Compound	Symmetry	System	Theory	Remark	Result	observed
In6N5As	#8	-	PBE	-	calculated band gap E_g 0.00 eV	-
Cs2AuF4	I4/mmm	-	PBE	-	theoretical density 5.473 g/cm3; nearest-neighbor distance averaged over all atoms 2.458 Å; lattice parameter along the a axis 4.796 Å; length of lattice vector c 14.21 Å; Au-site bond length averaged over the 6 nearest neighbours 2.307 Å	-
K2SbNbO6	Pmm2	-	HSE06@PBE	-	calculated band gap E_g 2.46 eV	-
GaAlO3	R3c	-	PBEsol	-	calculated lowest direct band-gap energy E_dir 3.843 eV	GaAlO3 (alloy, R-3c): band gap 6.45 eV (film, XPS energy-loss onset)
TaNbTiN3	P-6m2	+2% uniaxial strain along [11-20]	PBE	-	average lateral strain -0.439 %	-
YScTa2O8	#3	(001) in-plane biaxial strain of +0.8%	GLLB-SC	-	calculated band gap E_g 6.91 eV	-
wurtzite ZnS	P63mc	-	PET-MAD-S 1.6 (machine-learned potential)	-	K_0 75 GPa	bulk modulus 80 GPa (energy-dispersive x-ray diffraction in a diamond anvil cell)
PdAuSn2	#164	-1.5% [0001] uniaxial strain	rSCAN	-	density of electronic states g(E) within roughly 0.2 eV on either side of the Fermi level 0.374 states/eV per atom; ⟨v_F⟩ 9.282 10⁵ m/s	-
zirconium carbide	#225	constrained to the TiC lattice	revPBE	-	density of electronic states g(E) within roughly 0.2 eV on either side of the Fermi level 0.125 states/eV per atom; shear modulus (VRH average) 259.0 GPa; modulus of elasticity (Hill average) 667.0 GPa; C11 1101 GPa; C12 235.2 GPa; C44 181.2 GPa	unstrained ZrC (cubic, Fm-3m): Young's modulus 390 GPa (300 to 700 K); unstrained ZrC (face-centred cubic, Fm-3m): shear modulus 173 GPa
Ge7Si	#156	-	PBE0	-	calculated band gap E_g 1.32 eV	-
GeSnSe4	-	sheet, biaxial strain ε_∥ = +3.2%	PBE	-	direction-averaged hole mass m_h (harmonic mean) 0.441 m_e; ΔE vs. the undeformed cell 19.23 meV atom⁻¹; average in-plane stress σ_2D (+ tensile, − compressive) 2.221 N/m	-
Zr3Mo3GaSn	R3	+2.25% uniaxial strain along [1-100], other dimensions held	MACE-MPA-0 (machine-learned potential)	-	ΔE vs. the undeformed cell 7.324 meV atom⁻¹; uniaxial stress σ (positive in tension) 5.500 GPa	-
SrMgO2	#123	-	PBE0@PBE	-	calculated lowest direct band-gap energy E_dir 4.234 eV	-
ZrNbCN	#99	-1.5% [001] uniaxial strain	MACE-MPA-0 (machine-learned potential)	-	average volume per atom 11.8 Å^3/atom	-
GeBiGaSe4	I-4m2	-	PET-MAD-S 1.6 (machine-learned potential)	without LO-TO splitting	highest Γ-point phonon frequency 228 cm^-1	-
TaNbP2	#44	-	PBEsol	without LO-TO splitting	highest Γ-point phonon frequency 400 cm^-1	-
SrCaZrPtO6	#47	-	PBEsol	-	average volume per atom 13.0 Å^3/atom	-
TiV3O8	#8	-	PBEsol	-	magnetic moment 0.25 μB per atom	-
MnCrGe2	#225	-	LDA	-	maximum atom-resolved spin moment 1.413 Bohr magnetons	-
niobium phosphide	#225	-	PBEsol	-	theoretical density 6.501 g/cm3; nearest-neighbor distance averaged over all atoms 2.510 Å; lattice parameter along the a axis 5.021 Å; P-site bond length averaged over the 6 nearest neighbours 2.510 Å	NbP (tetragonal, I41md): density 6.5 g/cm³ (298 K)
C3Sn	#160	-	PBE	-	formation energy 1.49 eV per atom	-
LiCuBr2	-	sheet, uniaxially strained in-plane by -1%, normal to a shortest lattice vector	LDA	doubtful: the reference from which the result counts may be unsound	E_vac − E_VBM 5.68 eV	-
PbIrPAs	#156	(0001) in-plane biaxial strain of +2%	r2SCAN	-	lattice parameter along the a axis 3.805 Å; length of lattice vector c 8.206 Å; theoretical density 8.155 g/cm3; nearest-neighbor distance averaged over all atoms 2.433 Å; d_min(P–first shell) 2.274 Å; distance from P to its farthest first-shell neighbor 2.274 Å	-
Sc2AlN3	#164	-	WC	-	direction-averaged hole mass m_h (harmonic mean) 0.432 m_e	-